Simulation summary

| Crystal | Symmetry | System | Functional | Average volume per atom [Å3/atom] | experiment |
|---|---|---|---|---|---|
| LiNaSeTe | P3m1 | 2:2 superlattice | GGA-PBEsol | 25.0 | - |
| YBiSc2O6 | P-3m1 | 1 + 1 superlattice | MACE-MPA-0 (machine-learned potential) | 14.4 | - |
| matlockite-type BaFI | P4/nmm | - | MACE-MPA-0 (machine-learned potential) | 30.6 | volume 28.74 Å³/atom (diffraction) |
| BrClF₄La₄Sb₂ | Pmm2 | 1:1 superlattice | SevenNet-0 (machine-learned potential) | 23.0 | - |
| CdMgO₄Zn₂ | Pm | 2:2 superlattice | GGA-PBEsol | 12.9 | - |
| Mg₂SSe | P4/nmm | 4:4 superlattice | r²SCAN | 19.0 | - |
| In₂PSb | P4̄m2 | - | PET-OMat-S (machine-learned potential) | 31.3 | - |
| As₂CdLaLi | Pmmm | - | PET-OMAD-S (machine-learned potential) | 21.3 | - |